First-principles data

GGA-PBE run on WC-type molybdenum phosphide (remark: without LO-TO splitting) finished: maximum zone-center phonon frequency (no LO-TO splitting) = 398 cm-1; vs experiment: highest zone-centre phonon 409 cm⁻¹ (single crystal, Raman at room temperature)
SevenNet-l3i5 (machine-learned potential) run on hexagonal tungsten disilicide (P6222, #180), under biaxial strain of +2.4% in the (0001) plane (remark: without LO-TO splitting) finished: maximum zone-center phonon frequency (no LO-TO splitting) = 359 cm-1; vs experiment: WSi2 (I4/mmm): highest zone-centre phonon 450 cm⁻¹ (film, Raman scattering)
SevenNet-0 (machine-learned potential) run on hexagonal close-packed iridium (remark: without LO-TO splitting) finished: maximum zone-center phonon frequency (no LO-TO splitting) = 103 cm-1
GGA-PBEsol run on tetragonal thallium scandium fluoride TlScF4 (P4/mmm, #123) (remark: without LO-TO splitting) finished: maximum zone-center phonon frequency (no LO-TO splitting) = 514 cm-1
r²SCAN run on hexagonal WN (tungsten mononitride) (P63mc, #186) (remark: without LO-TO splitting) finished: maximum zone-center phonon frequency (no LO-TO splitting) = 714 cm-1
PET-OMAD-S (machine-learned potential) run on tetragonal Ge9Si (I-4m2, #119) (remark: without LO-TO splitting) finished: maximum zone-center phonon frequency (no LO-TO splitting) = 380 cm-1
GGA-PBEsol run on cubic Si (silicon) (Ia-3, #206) (remark: without LO-TO splitting) finished: maximum zone-center phonon frequency (no LO-TO splitting) = 467 cm-1; vs experiment: Si (Fd-3m): highest zone-centre phonon 520 cm⁻¹ (Raman scattering)
GGA-PBE run on rock-salt hafnium carbide (Fm-3m, #225) (remark: without LO-TO splitting) finished: maximum zone-center phonon frequency (no LO-TO splitting) = 426 cm-1
PET-OMat-S (machine-learned potential) run on tetragonal Ca2SnPI3 (P4/mmm, #123) (remark: without LO-TO splitting) finished: maximum zone-center phonon frequency (no LO-TO splitting) = 186 cm-1
MACE-MPA-0 (machine-learned potential) run on monoclinic tantalum vanadium oxide TaVO4 (P21/c, #14) (remark: without LO-TO splitting) finished: maximum zone-center phonon frequency (no LO-TO splitting) = 824 cm-1
GFN1-xTB (tight binding) run on tetragonal gallium aluminum phosphide GaAlP2 (P-4m2, #115) (remark: without LO-TO splitting) finished: maximum zone-center phonon frequency (no LO-TO splitting) = 392 cm-1
GFN1-xTB (tight binding) run on cubic GeSi7 (P-43m, #215), uniaxial strain ε = +1% along [111] (remark: without LO-TO splitting) finished: maximum zone-center phonon frequency (no LO-TO splitting) = 436 cm-1
PET-OMat-S (machine-learned potential) run on orthorhombic Zn3SeTe2 (C222, #21) (remark: without LO-TO splitting) finished: maximum zone-center phonon frequency (no LO-TO splitting) = 193 cm-1
MACE-MPA-0+D3(BJ) (machine-learned potential) run on rhombohedral lanthanum aluminum hydride LaAlH6 (R-3m, #166), under biaxial strain of +1% in the (0001) plane (remark: without LO-TO splitting) finished: maximum zone-center phonon frequency (no LO-TO splitting) = 1635 cm-1
r²SCAN run on WC-type MoN (P-6m2) (remark: without LO-TO splitting) finished: maximum zone-center phonon frequency (no LO-TO splitting) = 502 cm-1
GGA-PBE run on Sb3GaSe4Te2, nanosheet (remark: without LO-TO splitting) finished: maximum zone-center phonon frequency (no LO-TO splitting) = 249 cm-1